According to SevenNet-0 (machine-learned potential), trigonal TiSiC<sub>2</sub> [P3m1, no. 156] (remark: without LO-TO splitting) has an ω<sub>max</sub>(Γ) of 748 cm⁻¹. At the PBE+D3(BJ) level, trigonal InGaAlN<sub>3</sub> [P3m1, no. 156] shows an effective mass of electrons of 0.27 mₑ. According to MACE-MPA-0 (machine-learned potential), ZnCdGaSc3O8 [R3m] has a G<sub>VRH</sub> of 56.42 GPa, a Young's modulus E in the Hill approximation of 150.3 GPa, a stiffness matrix element C11 of 244.2 GPa, a stiffness matrix element C12 of 114.4 GPa, a stiffness matrix element C13 of 95.38 GPa and a stiffness matrix element C33 of 246.2 GPa. According to DFT (PBE), tetragonal YScInN<sub>3</sub> [I4mm, no. 107] ((110)-plane biaxial strain: +4.5%) has a lattice strain perpendicular to the (110) planes of -3.025 %. At the MACE-MPA-0 (machine-learned potential) level, tetragonal ZrGeO<sub>4</sub> [I-4m2, no. 119] shows a G<sub>VRH</sub> of 53.07 GPa, a Young's modulus E in the Hill approximation of 143.7 GPa, a stiffness matrix element C11 of 256.5 GPa, a stiffness matrix element C12 of 108.1 GPa, a stiffness matrix element C13 of 129.5 GPa and a stiffness matrix element C33 of 229.0 GPa. According to PBE+D4, zinc-blende AlN has a calculated min. direct gap of 4.200 eV. Experimentally, AlN (F-43m) has a smallest direct gap of 5.93 eV (film, spectroscopic ellipsometry). At the DFT (PBE) level, monoclinic Zn<sub>2</sub>GaAl<sub>3</sub>O<sub>8</sub> [Cm, no. 8] ((001)-plane biaxial strain: -1.5%) (remark: doubtful) shows a harmonic mean of the directional hole effective masses of 1.486 mₑ. At the rev-vdW-DF2 level, SnGeO2 [P4/nmm] (+3% biaxial strain in the (001) plane) shows an a of 3.840 Å, a lattice parameter c of 9.060 Å, a calculated density of 5.551 g/cm³, a mean nearest-neighbour (NN) spacing of 2.194 Å, a shortest O–X distance (X in the first shell) of 2.141 Å and a maximum distance from O to its first-shell neighbors of 2.247 Å.